Crystal  Space group  System  Method  Remark  Result  experimental value
tetragonal ordered NiGe0.5Si0.5  P4/mmm  -  DFT-LDA  doubtful: it relaxed to a cell whose proportions differ from the given one's by over 8%  heat of formation -0.3 eV atom⁻¹  -
tetragonal Ca2ScVO6  I4/m  under biaxial strain of +1% in the (001) plane  hybrid DFT (HSE06)  -  calculated band-gap energy 2.9 eV  -
rhombohedral GaAlAsSb  R3m  under biaxial strain of +1.6% in the (0001) plane  MACE-MPA-0 (machine-learned potential)  without LO-TO splitting  highest-frequency Γ mode without LO–TO splitting 288 cm^-1  -
HgZn3S4  P3m1  +0.75% biaxial strain in the (0001) plane  DFT (PBE)  -  hole effective mass (harmonic mean over directions) 0.394 m₀; E(ε) − E(0) 0.832 meV atom⁻¹; ⟨σ∥⟩ (tension positive) 0.872 GPa  -
tetragonal SrPbZr2O6  P4/mmm  lattice fixed to that of SrPbTi2O6  DFT (r2SCAN)  -  mean distance to the closest neighbouring atom 2.121 angstrom; average of the 6 shortest interatomic distances from the Zr site 1.964 angstrom  -
SnWO5  Pm  -  DFT (PBE)  -  cell parameter a 3.826 angstrom; b-axis length 3.802 angstrom; c-axis lattice parameter 6.835 angstrom; volumetric mass density 6.452 g/cm³; mean distance to the closest neighbouring atom 1.910 angstrom; ∠(a, c) of the conventional cell 98.07 degrees  -
Pb2SnHfO6  R3m  -4.5% uniaxial strain along [11-20], other dimensions held  DFT (PBE)  -  me* 0.34 m₀  -
rock-salt SnTe  Fm-3m  under biaxial strain of +1% in the (001) plane  DFT (PBEsol)  -  V/N 32 Å³/atom  unstrained SnTe (Fm-3m): volume = 31.55 Å³/atom (diffraction)
tetragonal ordered W0.5Mo0.5O3  P4/mmm  pressure: 7.5 GPa  DFT (r2SCAN)  -  cell parameter a 3.764 angstrom; c-axis lattice parameter 7.528 angstrom; volumetric mass density 5.849 g/cm³; mean distance to the closest neighbouring atom 1.880 angstrom; d_min(W–first shell) 1.882 angstrom; distance from W to its farthest first-shell neighbor 1.888 angstrom  -
rhombohedral PdAu  R-3m  -  DFT (r2SCAN)  -  cell parameter a 2.852 angstrom; c-axis lattice parameter 13.83 angstrom; volumetric mass density 15.52 g/cm³; mean distance to the closest neighbouring atom 2.832 angstrom  -
trigonal Al6P5As  P3m1  under biaxial strain of +1% in the (0001) plane  GFN1-xTB (tight binding)  -  E(ε) − E(0) 1.870 meV atom⁻¹; ⟨σ∥⟩ (tension positive) 1.347 GPa  -
Li3Co4NbO8  C2/m  -  PBE+U  -  net spin moment 0.0 Bohr magnetons per atom  -